tetragonal LiBePS4 (I-4, No. 82) by DFT (r2SCAN) -> mean atomic volume 19.2 Å^3/atom
rhombohedral BiBO3 (R-3c, No. 167) by DFT (r2SCAN) -> mean atomic volume 13.0 Å^3/atom; vs expt.: BiBO3 (P21/c): volume = 13.07 Å³/atom (diffraction)
tetragonal CoGa4Al (I4/mcm, No. 140) by DFT (r2SCAN) -> mean atomic volume 15.3 Å^3/atom
trigonal Ca2ScN2 (P-3m1, No. 164) by DFT (r2SCAN) -> mean atomic volume 17.9 Å^3/atom
orthorhombic AgInS2 by r2SCAN+rVV10 -> mean atomic volume 24.3 Å^3/atom; vs expt.: volume = 24.22 Å³/atom (diffraction)
orthorhombic Cu4Au3 (Immm, No. 71) by DFT (r2SCAN) -> mean atomic volume 14.1 Å^3/atom
orthorhombic CaB2C14 (Imm2, No. 44) by DFT (r2SCAN) -> mean atomic volume 11.3 Å^3/atom
Ca9Hg11O20 (P-1) by r2SCAN0 -> mean atomic volume 18.1 Å^3/atom
Li2CaSi (Fm-3m) by DFT (r2SCAN) -> mean atomic volume 17.6 Å^3/atom
rhombohedral Tl2CaTe2 (R-3m, No. 166) by r2SCANh -> mean atomic volume 35.3 Å^3/atom
NbAl5 (R32) by DFT-PBEsol -> mean atomic volume 16.1 Å^3/atom
orthorhombic YSb3Te7Se2 (C222_1, No. 20) by DFT (r2SCAN) -> mean atomic volume 34.7 Å^3/atom
cubic Y3GaC (Pm-3m, No. 221) by DFT (LDA) -> mean atomic volume 21.6 Å^3/atom
Ni2PtO4 (Cmmm) by r2SCAN+U -> mean atomic volume 10.9 Å^3/atom
Pd2CuBe3 (P4/mmm) by DFT (r2SCAN) -> mean atomic volume 10.7 Å^3/atom
monoclinic NaAgZnSiS4 (Pc, No. 7) by r2SCAN+rVV10 -> mean atomic volume 21.3 Å^3/atom
orthorhombic ZnMo2O4 (Imma, No. 74) by r2SCAN+U -> mean atomic volume 12.1 Å^3/atom
orthorhombic Fe3Ge2O8 (Pnnm, No. 58) by r2SCAN+U -> mean atomic volume 11.7 Å^3/atom; vs expt.: Fe3Ge2O8 (P21/c): volume = 11.06 Å³/atom (diffraction)
In2RhTa3O6F12 (P-3) by r2SCAN+rVV10 -> mean atomic volume 13.5 Å^3/atom
hexagonal PaNb3O10 (P6mm, No. 183) by r2SCAN+rVV10 -> mean atomic volume 13.5 Å^3/atom
monoclinic V2OF9 (Cm, No. 8) by r2SCAN+U+rVV10 -> mean atomic volume 13.3 Å^3/atom
tetragonal SrSn2Bi (P4/mmm, No. 123) by DFT (r2SCAN) -> mean atomic volume 30.0 Å^3/atom
tetragonal Ba3AlO4F (I4/mcm, No. 140) by DFT (r2SCAN) -> mean atomic volume 16.7 Å^3/atom
Cr23C6-type Fe23B6 (Fm-3m) by DFT (r2SCAN) -> mean atomic volume 10.4 Å^3/atom; vs expt.: volume = 10.74 Å³/atom (diffraction)
In2TaNbO6 (R3) by hybrid DFT (HSE06) -> mean atomic volume 19.0 Å^3/atom
Al15Si4 (I-43d) by DFT (r2SCAN) -> mean atomic volume 15.6 Å^3/atom
hexagonal Na2MgSi (P6_3/mmc, No. 194) by r2SCAN+rVV10 -> mean atomic volume 23.3 Å^3/atom
ScPt2Si (Cmcm) by DFT-PBEsol -> mean atomic volume 15.6 Å^3/atom
La4Ti2W7O27 (Cmmm) by DFT (r2SCAN) -> mean atomic volume 13.2 Å^3/atom
monoclinic Mg5Al6O14 (P2/m, No. 10) by DFT (r2SCAN) -> mean atomic volume 9.3 Å^3/atom
tetragonal CuBS2 (I-42d, No. 122) by hybrid DFT (HSE06) -> mean atomic volume 14.2 Å^3/atom
orthorhombic BeAl2TiO6 (Pnma, No. 62) by DFT (r2SCAN) -> mean atomic volume 8.8 Å^3/atom